Simulation summary

A (11-20) slab of AlBN2 [R3m, #160] (14.2 Å film) was studied in DFT-PBEsol (remark: doubtful: the cells may differ in a second way, such as a distortion that only some of them made, so their differences needn't come from the stated change), where its computed band gap equals 2.35 eV.
Within DFT-PBE, a (111) slab of awaruite (Ni3Fe) (8.2 Å film) is found to have a mean nearest-neighbour distance of 2.453 Å, a vertical distance between the film's topmost and bottommost nuclei of 6.073 Å and a shortest interatomic distance d_min of 2.432 Å.
Within DFT-PBE, Pt4GeSi [C2/m, #12] is found to have a volume of 16.5 Å^3/atom.
Neutral As_Sb in SrAg4AsSb [R3m, #160] (28-atom cell, from the pure elements) was studied in PET-MAD-S 1.6 (machine-learned potential), where its ΔEf equals -0.15 eV.
A (100) slab of Ag2NiSn [Pmn2_1, #31] (4.6 Å film) was studied in DFT-PBEsol (remark: doubtful), where its near-Fermi-level density of states (DOS, window half-width ≈ 0.2 eV) equals 0.631 states/eV per atom.
MnS2 [P-1, #2] was studied in DFT-PBE (remark: doubtful: it includes the strain energy of another functional's geometry), where its enthalpy of formation equals -0.58 eV/atom. As measured, MnS2 (Pa-3) has a formation enthalpy of -210 kJ/mol (298 K, thermochemical tables).
Neutral V_Ge in GeSi2O6 [C2, #5] (36-atom cell, from the pure elements) was studied in SevenNet-0 (machine-learned potential), where its ΔEf equals 12.51 eV.
Within DFT-r2SCAN, a (100) slab of In2GaSb3 [I-4m2, #119] (9.2 Å film) (remark: doubtful: it includes the strain energy of another functional's geometry) is found to have a surface energy of 0.45 J/m^2.
Neutral Ru_Ta in TaRuCo2 [P4/mmm, #123] (32-atom cell) was studied in DFT-r2SCAN, where its near-Fermi-level density of states (DOS, window half-width ≈ 0.4 eV) equals 0.958 states/eV per atom.
Nb substituting for W (site 2 of 2) in TaW3Si8 [P4/mmm] (1 in 6) was studied in DFT-r2SCAN, where its unit-cell edge length a equals 4.573 Å, its unit-cell parameter c equals 7.932 Å, its average distance from the dopant site to its 10 nearest neighbors equals 2.666 Å and its lattice volume change on a per-atom basis equals 1.071 %.
Within r2SCANh, Pb3HfZrTiO9 [Cm, #8] is found to have a computed band gap of 3.94 eV.
MgSc4In2HfO12 [C2, #5] was studied in MACE-MPA-0+D3(BJ) (machine-learned potential), where its enthalpy of formation equals -3.00 eV/atom.
Within r2SCAN+D3(BJ), a two-dimensional structure of vulcanite CuTe (2 layers) (remark: doubtful) is found to have a cleavage energy Ecl of 0.52 J/m^2.
The (010) surface of TiO2 [Pnma] (5.7 Å film) was studied in DFT-HSE06, where its computed minimum direct band gap equals 5.059 eV. In the lab, bulk TiO2 (anatase, I41/amd) shows a smallest direct gap of 3.5 eV.
Within DFT-PBE, a (11-20) slab of 2H-CaGe2 (8.0 Å film) is found to have an ionization potential (IP) of 4.13 eV.
Within DFT-PBE, a (100) slab of MoAs2 [C2/m, #12] (4.0 Å film) is found to have a near-Fermi-level density of states (DOS, window half-width ≈ 0.2 eV) of 0.657 states/eV per atom.